DFT results

Task: estimate the r2SCAN meta-GGA result for CuAu-ordered In0.5Ga0.5P.
Answer: mass per unit volume 4.468 g/cm^3, mean NN distance 2.426 Å, unit-cell edge length a 4.003 Å, length of lattice vector c 5.716 Å and mean bond length between the P site and its 4 nearest neighbours 2.461 Å

Q: What does r2SCAN meta-GGA give for Cd2GaIn3O8 in R-3m?
A: The mass per unit volume is 6.811 g/cm^3, the mean NN distance is 2.102 Å, the unit-cell edge length a is 6.470 Å, the length of lattice vector c is 15.47 Å and the mean bond length between the Cd site and its 4 nearest neighbours is 2.200 Å.

Task: estimate the DFT (PBE) result for yttrium monoaluminate (YAlO3) in R-3.
Answer: mass per unit volume 4.723 g/cm^3, mean NN distance 1.983 Å, unit-cell edge length a 5.249 Å, length of lattice vector c 14.49 Å and mean bond length between the Y site and its 6 nearest neighbours 2.296 Å
Experimentally, YAlO3 (Pnma) has a density of 5.37 g/cm³ (298 K, Ce-activated).

Q: What does rev-vdW-DF2 give for PbSnBr4 in R-3m?
A: The mass per unit volume is 5.145 g/cm^3, the mean NN distance is 3.035 Å, the unit-cell edge length a is 4.372 Å, the length of lattice vector c is 37.76 Å and the mean bond length between the Br site and its 3 nearest neighbours is 3.035 Å.

Q: What does DFT (PBEsol) give for Ti2RuSeS2 in C2?
A: The mass per unit volume is 6.282 g/cm^3, the mean NN distance is 2.411 Å, the unit-cell edge length a is 7.249 Å, the b lattice parameter is 5.678 Å, the length of lattice vector c is 4.557 Å and the β (conventional cell) is 106.7 deg.

Task: estimate the r2SCAN meta-GGA result for SnBeSe2 in R-3m.
Answer: mass per unit volume 5.737 g/cm^3, mean NN distance 2.653 Å, unit-cell edge length a 3.799 Å, length of lattice vector c 19.85 Å and mean bond length between the Be site and its 6 nearest neighbours 2.544 Å

Task: estimate the DFT (PBEsol) result for SbGaPAs in Pmm2.
Answer: mass per unit volume 4.785 g/cm^3, mean NN distance 2.469 Å, unit-cell edge length a 3.916 Å, b lattice parameter 4.084 Å, length of lattice vector c 6.452 Å and mean bond length between the Sb site and its 4 nearest neighbours 2.736 Å

Q: What does DFT (PBEsol) give for anti-PbCl2-type dirubidium sulfide?
A: The mass per unit volume is 3.295 g/cm^3, the mean NN distance is 3.255 Å, the unit-cell edge length a is 8.216 Å, the b lattice parameter is 5.047 Å, the length of lattice vector c is 9.867 Å and the minimum distance from Rb to any other atom is 3.215 Å.
When Rb2S (Fm-3m) is measured, the density is 2.91 g/cm³ (293 K).

Q: What does DFT (PBE) give for PbSi3C2Ge2 in P3m1?
A: The mass per unit volume is 5.762 g/cm^3, the mean NN distance is 2.206 Å, the unit-cell edge length a is 3.208 Å, the length of lattice vector c is 14.90 Å and the mean bond length between the Pb site and its 10 nearest neighbours is 3.211 Å.

Task: estimate the DFT (PBEsol) result for NiGa4 in I4/mmm.
Answer: mass per unit volume 6.731 g/cm^3, mean NN distance 2.422 Å, unit-cell edge length a 3.904 Å, length of lattice vector c 10.93 Å and mean bond length between the Ni site and its 8 nearest neighbours 2.422 Å

Q: What does DFT (PBEsol) give for B2 IrAl in Pm-3m?
A: The mass per unit volume is 13.60 g/cm^3, the mean NN distance is 2.590 Å, the unit-cell edge length a is 2.991 Å and the mean bond length between the Ir site and its 8 nearest neighbours is 2.590 Å.
When it is measured, the density is 13.709 g/cm³ (X-ray) and a = 2.988 Å (polycrystal, X-ray diffraction).

Q: What does DFT (PBEsol) give for TaW2CN2 in Amm2?
A: The mass per unit volume is 15.69 g/cm^3, the mean NN distance is 2.181 Å, the unit-cell edge length a is 2.850 Å, the b lattice parameter is 2.903 Å, the length of lattice vector c is 15.06 Å and the mean bond length between the Ta site and its 6 nearest neighbours is 2.227 Å.